DFT-PBE run on α-Ti (P63/mmc) finished: density of states within about 0.2 eV of the Fermi level = 1.105 states/eV per atom, mean Fermi velocity = 2.686 10⁵ m/s, Drude plasma energy (mean over directions) = 3.794 eV, Drude plasma energy (in the basal plane) = 3.762 eV, Drude plasma energy (along c) = 3.857 eV, resistivity times mean free path, ρλ (mean over directions) = 11.80 10⁻¹⁶ Ω m² [observed: plasma energy 2.52 eV (Drude fit by eye to infrared optical constants)]
MS2 run on Hf2WMoN4 (C2/m), at 4.5 GPa finished: density of states within about 0.2 eV of the Fermi level = 0.234 states/eV per atom